Simulation summary

At the r2SCAN+D3(BJ) level, Al8PAs5Sb2 (#160) (under biaxial strain of +0.5% in the (11-20) plane) shows a calculated bandgap energy of 0.72 eV.

According to WC, CaTiP2O8 (C2/m) (+1.2% biaxial strain in the (100) plane) has a calculated direct gap E_g,dir of 2.397 eV.

At the PET-OMat-S (machine-learned potential) level, Ti2Mn2Pt2AlGe (#115) shows a ΔE_f of -0.57 eV atom⁻¹.

According to LDA+SOC, 1T-MnTe2 (P-3m1) has an average DOS within approximately ±0.2 eV of the Fermi level of 0.840 states/eV per atom, a maximum local spin moment of 2.782 μB and a largest orbital moment magnitude on any atom of 0.070 μB. When MnTe2 (Pa-3) is measured, the ordered moment is 4.28 μB (for Mn, 4 K, neutron diffraction).

According to PBEsol, HfPd9Si2 (P4/mmm) has an average DOS within approximately ±0.4 eV of the Fermi level of 0.377 states/eV per atom, an isotropic shear modulus μ (Hill approximation) of 79.21 GPa, a Young's modulus E in the Hill approximation of 210.6 GPa, a second-order elastic constant C11 of 279.0 GPa, a second-order elastic constant C12 of 172.1 GPa and a second-order elastic constant C13 of 166.4 GPa.

At the AM05 level, IrRh2Pt12 (I4/m) (at 20 GPa) shows an average DOS within approximately ±0.4 eV of the Fermi level of 1.435 states/eV per atom.

According to r2SCAN, NbV2Ge2Si4 (Fmm2) has a cell volume per atom of 13.9 Å³/atom.

According to LDA, Mg2SnCdTe4 (#12) has a cell volume per atom of 27.1 Å³/atom.

At the PBEsol level, PuBr3 (#176) shows a maximum local spin moment of 5.053 μB.

At the PBEsol level, Fe5Co2Ni (#160) (under biaxial strain of +2.4% in the (0001) plane) shows an average DOS within approximately ±0.2 eV of the Fermi level of 1.077 states/eV per atom, a spin polarization around the Fermi energy of -64.45 %, a maximum local spin moment of 2.671 μB, a strain energy per atom of 17.32 meV atom⁻¹ and a ⟨σ_∥⟩ (tension positive) of 9.990 GPa.

According to PBEsol, K2RuF6 (#164) has a magnetic moment of 0.22 μB/atom.

At the BEEF-vdW level, paramontroseite VO2 (Pnma) (-1% uniaxial strain along [001]) shows a calculated bandgap energy of 0.00 eV. Experiment gives unstrained VO2 (phase not stated) an optical gap of 0.6 eV (semiconducting low-temperature phase, approximate, gradual absorption edge, optical absorption).

At the PET-OMAD-S (machine-learned potential) level, Bi2ScS4Cl (#12) shows a ΔE_f of -1.01 eV atom⁻¹.

According to r2SCAN+rVV10, Ti2Nb6C4AsP3 (#8) has an average DOS within approximately ±0.4 eV of the Fermi level of 0.288 states/eV per atom.

At the AM05 level, CrPSiO (#26) (moments alternating up-down-up-down) shows a magnetic moment of 0.00 μB/atom.

At the HSE06 level, MnNiV2O7 (#5) (remark: not the ground state; doubtful: it relaxed to a cell whose proportions differ from the given one's by over 8%) shows a calculated bandgap energy of 3.01 eV.

According to r2SCAN, Ag3Sn5 (#8) has an average Sn-site bond length (12 nearest neighbors) of 3.350 Å.

At the HSE06 level, Li2CdSTe (P3m1) (+4.5% biaxial strain in the (0001) plane, other dimensions held) shows a calculated direct gap E_g,dir of 2.313 eV, a hole effective mass (harmonic mean over directions) of 0.365 mₑ, a strain energy per atom of 20.75 meV atom⁻¹ and a ⟨σ_∥⟩ (tension positive) of 3.060 GPa.

At the PBEsol level, GeS2 (#152) shows an elastic-constant Debye temperature T_D of 204.8 K. In the lab, GeS2 (amorphous) shows a Debye temperature of 170 K (low-temperature limit).

At the rMS-RPBEl level, CdS (#152) shows a cell volume per atom of 23.1 Å³/atom. Experiment gives CdS (F-43m) a volume of 24.81 Å³/atom (diffraction).

At the CHGNet 0.3.0 (machine-learned potential) level, CaPt2AlSn (#129) (-2% [110] uniaxial strain) shows a cell volume per atom of 20.6 Å³/atom.

According to PET-OMat-S (machine-learned potential), Li3GdSb2 (P-3m1) has a cell volume per atom of 21.7 Å³/atom.

At the rev-vdW-DF2 level, rhombohedral graphite (C) (R-3m) (-0.5% uniaxial strain along [11-20]) shows a reflectance at 589 nm of 28.17 %, a real refractive index (589 nm) of 2.583, a k at 589 nm of 1.243, a real refractive index (193 nm) of 0.930 and a k at 193 nm of 0.440. As measured, unstrained C (4-coordinated C) has a refractive index of 2.42 (at 589 nm).

At the SevenNet-l3i5 (machine-learned potential) level, FeCo3Pt4Ni6 (#6) shows a ΔE_f of 0.07 eV atom⁻¹.